sX-LDA gives HgS [P42/mnm] a calculated band gap of 0.33 eV. In the lab, HgS (red HgS, P3121) shows a band gap of 2.1 eV.

evGW0@r²SCAN predicts that CdGeTeO₆ [P312, #149] has a calculated band gap of 4.59 eV.

hybrid DFT (HSE06) gives Ag₃Cd [Pm3̄m, #221] a calculated band gap of 0.00 eV.

BEEF-vdW predicts that CH₃Cl₃Sn [Pnma, #62] has a calculated band gap of 3.99 eV.

r²SCAN50 gives Zn₂Sb₂O₇ [C2/m, #12] (uniaxially strained by +1.2% along [001]) a calculated band gap of 6.86 eV.

DD-RSH-CAM predicts that Li3SeH [Pm-3m] (+1% biaxial strain in the (111) plane) has a calculated band gap of 4.98 eV.

hybrid DFT (HSE06) predicts that Cs₂BaSn₂Te₄ [C2/m, #12] has a calculated band gap of 1.07 eV.

sX-LDA gives Pb₂ZnO₃ [P3̄m1, #164] a calculated band gap of 0.36 eV.

SCAN gives Cs2TiBr4I2 [Immm] a calculated band gap of 1.35 eV. In the lab, Cs2TiBr4I2 (alloy, Fm-3m) shows an optical gap of 1.13 eV (indirect optical onset).

HSE12s gives WMn₂AlB₄ [Pmmm, #47] a calculated band gap of 0.00 eV.

DFT (PBEsol) predicts that BeZnSe₂ [Cm, #8] (uniaxially strained by +0.8% along [010]) has a calculated band gap of 2.38 eV.

MS-B86bl predicts that Na2Sb2SeS3 [Pm] has a calculated band gap of 1.13 eV.

hybrid DFT (HSE06) gives B3N2As [R32] (-0.75% biaxial strain in the (0001) plane) a calculated band gap of 1.83 eV.

TPSS gives Ti₅Co₆Ni [Immm, #71] (3 GPa) a calculated band gap of 0.00 eV.

DFT (r2SCAN) gives MnOsSi₂ [P2₁, #4] (3 GPa) a calculated band gap of 0.00 eV.

DFT (PBEsol) gives Zn₃STe₂ [C222, #21] (ordered, space group P2) a calculated band gap of 0.31 eV.

DFT (r2SCAN) predicts that Au₄CoGa [Cmmm, #65] has a calculated band gap of 0.00 eV.

DFT (r2SCAN) gives NiGe₃S₄ [Pmmm, #47] (lattice parameters set to SnGe₃S₄ values) a calculated band gap of 0.00 eV.

hybrid DFT (HSE06) gives CoCu [P3̄m1, #164] a calculated band gap of 0.00 eV.

DFT (LDA) predicts that MnMoO₄ [C2/c, #15] (remark: not the ground state) has a calculated band gap of 0.47 eV.

hybrid DFT (HSE06) gives CsMnBr₃ [Pm3̄m, #221] (lattice parameters set to CsMnCl₃ values) a calculated band gap of 4.51 eV.

hybrid DFT (HSE06) gives Pd₈Al [I4/mmm, #139] a calculated band gap of 0.00 eV.

DFT (r2SCAN) predicts that Ta₃FePd [Cmme, #67] has a calculated band gap of 0.00 eV.

HSEsol predicts that Sn₂Te₃ [R3̄m, #166] (lattice parameters set to Pt₂Te₃ values) has a calculated band gap of 0.00 eV.

hybrid DFT (HSE06) predicts that Sc₄CSeS₂ [Fmmm, #69] has a calculated band gap of 0.00 eV.

BEEF-vdW predicts that NbPt [P2/m, #10] (lattice parameters set to NbRh values) has a calculated band gap of 0.00 eV. When unstrained NbPt (phase not stated) is measured, the band gap is 0 eV (a metal, no gap).

HISS predicts that TiSiGe [Amm2, #38] ((010)-plane biaxial strain: -0.75%) has a calculated band gap of 0.00 eV.

optPBE-vdW gives Ti9Cd3CN2 [P-3m1] a calculated band gap of 0.00 eV.

DD-r²SCANH gives C₂H₆Zn [P2₁/c, #14] (3 GPa) a calculated band gap of 6.62 eV.

hybrid DFT (HSE06) gives MnB₂SiO₆ [R3̄, #148] a calculated band gap of 6.07 eV.

DFT (r2SCAN) predicts that W7Ni [Im-3m] has a calculated band gap of 0.00 eV.

v2-sregTM predicts that URuGa₅ [P4/mmm, #123] (+1.2% [110]/[001] shear strain) (remark: not the ground state) has a calculated band gap of 0.00 eV.